With r2SCAN+D3(BJ), we obtain for InGa₃S₄ (P3m1, #156) a hole mass (harmonic mean over directions) of 0.409 m_e.

Calculations on GeSi₂N₄ (Cc, #9) (biaxially strained by -1.5% in the (001) plane) with GGA-PBEsol (remark: doubtful) yield a hole mass (harmonic mean over directions) of 1.281 m_e.

Calculations on AgI (F-43m) (+3% biaxial strain in the (001) plane) with r²SCAN (remark: without LO-TO splitting) yield a highest zone-center phonon frequency of 97 cm-1. Experimentally, AgI (P63mc) has a highest zone-centre phonon of 112 cm⁻¹ (nanostructure, Raman scattering).

Calculations on W₂S₃Se (P2₁/m, #11) with GFN1-xTB (tight binding) (remark: doubtful: it relaxed to a cell whose proportions differ from the given one's by over 8%) yield a volume of 17.5 Å³/atom.

Calculations on Au2Ga2S3Se (Pm) with PBE+D3(BJ) (remark: doubtful: it includes the strain energy of another functional's geometry) yield a formation energy of -0.29 eV/atom.

Calculations on CrB-type HfAl (Cmcm, #63) (pressurized to 20 GPa) with r²SCAN yield a density of states within about 0.2 eV of the Fermi level of 0.455 states/eV per atom, a mean Fermi velocity of 5.470 10⁵ m/s and a melting point of 2362 K. In the lab, HfAl (Cmcm) at ambient pressure shows a melting point of 2073 K (congruent melting point from the assessed Al-Hf phase diagram).

Calculations on tungsten(IV) sulfide (P6₃/mmc, #194) (uniaxial strain ε = +1.5% along [1-100]) with LDA (remark: without LO-TO splitting) yield a highest zone-center phonon frequency of 441 cm-1. As measured, unstrained WS2 (P63/mmc) has a highest zone-centre phonon of 438.3 cm⁻¹ (powder, 300 K, infrared reflectance).

With PBE+U, we obtain for BaEr₂FeO₅ (I4/mcm, #140) a formation energy of -3.17 eV/atom.

With GGA-PBEsol, we obtain for Mg₂MnRhNi₄C₂ (I4/mmm, #139) (remark: not the ground state) a volume of 11.2 Å³/atom.

Calculations on Ba2TiVS6 (P-3m1) (+1.5% uniaxial strain along [11-20]) with SCAN (remark: doubtful) yield a density of states within about 0.2 eV of the Fermi level of 0.205 states/eV per atom.

With GGA-PBE, we obtain for diniobium pentoxide (Pbam, #55) (biaxially strained by +1.5% in the (001) plane) an energy relative to the unstrained cell of 1.713 meV/atom and a mean in-plane stress, positive in tension of 1.078 GPa.

Calculations on Si₂GeO₆ (C222, #21) (biaxially strained by +0.75% in the (001) plane) with GGA-PBEsol yield a mean electron effective mass of 0.54 m_e.